Simulation summary

| Compound | Space group | System | Functional | Remark | Result | experiment |
|---|---|---|---|---|---|---|
| RbH₂OF (010) | Pnma | film 6.2 angstroms in thickness | HSE06 hybrid DFT | - | computed direct band gap 6.764 eV | - |
| hafnium oxide (010) | Pmn2₁ | film 10.2 angstroms in thickness | HSE06 hybrid DFT | - | computed direct band gap 5.776 eV | bulk HfO2 (monoclinic, P21/c): smallest direct gap = 5.61 eV (powder, 300 K, diffuse reflectance) |
| yttrium fluoroselenide (11-20) | P6₃/mmc | film 3.9 angstroms in thickness | HISS | - | computed direct band gap 2.833 eV | - |
| Ca3STe2 | P-3m1 | (11-20) surface, 8.6 Å film | HSE06 hybrid DFT | - | computed direct band gap 2.730 eV | - |
| antifluorite dimagnesium carbide | - | - | HSE06 hybrid DFT | - | computed direct band gap 2.324 eV | - |
| Ag2CdSiS4 | I-42m | (100) surface, 13.8 Å film | r2SCAN meta-GGA | - | computed direct band gap 1.179 eV | bulk Ag2CdSiS4 (Pmn21): band gap = 2.56 eV (powder, diffuse reflectance) |
| ordered LiTe₀.₅S₁.₅ (001) | P2₁/c | film 7.7 angstroms in thickness | sX-LDA | - | computed direct band gap 1.591 eV | bulk LiTe0.5S1.5 (P21/c): optical gap = 1.95 eV (at an unstated temperature, from the optical absorption spectrum) |
| Li₂PtBr₆ | P-31m | nanosheet, layer count 3 | DFT-LDA | - | computed direct band gap 1.743 eV | - |
| lutetium(III) telluride | Fddd | - | HISS+SOC | - | computed direct band gap 1.154 eV | - |
| In6HgTe4 | P-1 | (110) surface, 8.1 Å film | HSE12 | - | computed direct band gap 1.076 eV | - |
| BaSrAgBi (110) | F-43m | film 8.6 angstroms in thickness | HSE06 hybrid DFT | doubtful | computed direct band gap 0.425 eV | - |
| PbS2 | Pnnm | - | GW (G₀W₀@r2SCAN) | - | computed direct band gap 1.616 eV | - |
| KCuTe | - | (11-20)-oriented film, around 11 Å in thickness, indices relative to the ordered structure's axes, outermost K exchanged for Rb | HISS | - | computed direct band gap 2.560 eV | - |
| ZnTa2O6 | P42/mnm | (001) surface, 13.7 Å film | HSE06 hybrid DFT | - | computed direct band gap 4.169 eV | bulk ZnTa2O6 (Pbcn): band gap = 4.36 eV |
| hafnium triselenide | P2₁/m | - | LDA (VWN) | - | computed direct band gap 0.517 eV | - |
| RbCaCl3 | P4/mbm | (100) surface, 11.1 Å film | DFT-LDA | - | computed direct band gap 4.579 eV | - |
| RbBa₂TaO₅ (100) | Immm | film 8.1 angstroms in thickness | HSE06 hybrid DFT | - | computed direct band gap 3.455 eV | - |
| TaVMo₂O₁₁ | R3m | nanosheet, layer count 2 | HSE03 | - | computed direct band gap 1.815 eV | - |
| iridium trifluoride | R-3c | - | HISS+SOC | - | computed direct band gap 4.239 eV | - |
| SrCaMgAsSb (100) | Cmc2₁ | film 9.0 angstroms in thickness | HSE06 hybrid DFT | - | computed direct band gap 1.148 eV | - |
| SrAu₂SnSe₄ | I222 | - | DFT-LDA | - | computed direct band gap 0.404 eV | - |
| YWN₃ (010) | C2/m | film 7.1 angstroms in thickness | r2SCAN meta-GGA | - | computed direct band gap 1.254 eV | - |
| InAlO3 | - | (100) film, about 10 Å thick (on the ordered crystal's own axes), with S for the outermost O | HISS | - | computed direct band gap 3.373 eV | - |
| WVO₄ (100) | P-42₁m | film 9.4 angstroms in thickness | HSE06 hybrid DFT | doubtful | computed direct band gap 0.809 eV | - |
| Ca₃SeC₃ (11-20) | P-6m2 | film 4.0 angstroms in thickness | TASK | - | computed direct band gap 2.124 eV | - |
| Al5P3As2 | C2 | (100) surface, 17.6 Å film | HSE06 hybrid DFT | - | computed direct band gap 1.437 eV | - |
| BaV2O6 | P21/c | (010) surface, 10.6 Å film | HSE06 hybrid DFT | - | computed direct band gap 3.553 eV | - |
| LaCu₂InO₄ (11-20) | P-3m1 | film 3.6 angstroms in thickness | HSE06 hybrid DFT | - | computed direct band gap 2.515 eV | - |
| MgPbSe₂ (11-20) | R3m | film 12.0 angstroms in thickness | sX-LDA | - | computed direct band gap 1.873 eV | - |
| ordered Sr₀.₅Ca₀.₅I₂ | P2/m | nanosheet, 1L | HISS+SOC | - | computed direct band gap 5.186 eV; direction-averaged hole mass mh (harmonic mean) 0.595 m0 | - |
| ordered AlP₀.₈Sb₀.₂ (100) | I-4 | film 8.8 angstroms in thickness | HISS+SOC | - | computed direct band gap 1.173 eV | - |
| barium triselenide (001) | Cmcm | film 5.8 angstroms in thickness | r2SCAN meta-GGA | - | computed direct band gap 1.089 eV | bulk BaSe3 (P-421m): smallest direct gap = 1.7 eV (powder, optical absorption edge) |